DFT results

BiSBr, two-dimensional (2D) nanosheet, -0.75% in-plane biaxial strain
functional: DFT (PBE)
remark: doubtful: the k-points may have missed a band edge, or a crossing of bands
calculated energy band gap: 1.8 eV

Au3Ga in Pm-3m, #221
functional: DFT (PBEsol)
calculated energy band gap: 0.0 eV

SnSi7 in P-43m, #215
functional: HSE06@PBE
calculated energy band gap: 0.7 eV

Ta2NbSi6 in C222, #21, under biaxial strain of -2% in the (001) plane
functional: rSCAN
calculated energy band gap: 0.0 eV

InGaAlN3 in Cc, #9
functional: DFT (r2SCAN)
calculated energy band gap: 1.8 eV

CsRbPb2I6 in P4/mmm, at 3 GPa
functional: hybrid DFT (HSE06)
calculated energy band gap: 1.4 eV

Sr2In2O5 in Ima2, #46, using the Ba2In2O5 cell parameters
functional: HSE06@PBE
calculated energy band gap: 2.1 eV

TiWSe5 in I4mm
functional: DFT (PBE)
calculated energy band gap: 0.0 eV

Al3GaO6 in R3, #146
functional: PBE0@PBE
calculated energy band gap: 7.1 eV
experiment: Al3GaO6 (alloy, R-3c): band gap = 7.88 eV (film, XPS energy-loss onset)

MnFeCoPd in Pmm2, #25, using the MnFeCoNi cell parameters
functional: vdW-DF2
calculated energy band gap: 0.0 eV

cubic SrHfO3
functional: SCAN
calculated energy band gap: 4.3 eV
experiment: band gap = 6.1 eV (cubic perovskite)

La3Sn4 in Cmcm, #63, under uniaxial strain of -2.25% in the [010] direction, other dimensions fixed
functional: DFT (PBE)
calculated energy band gap: 0.0 eV

Hf2TiO6 in Immm
functional: PBE+U
calculated energy band gap: 2.1 eV

AuGaTe2 in P3m1, #156, under biaxial strain of -2% in the (0001) plane
functional: optB88-vdW
calculated energy band gap: 0.0 eV

In2Ga4As5Sb in P3m1, #156
functional: PBE+D3
calculated energy band gap: 0.0 eV

Si3Sn in Cm
functional: DFT (PBE)
calculated energy band gap: 0.0 eV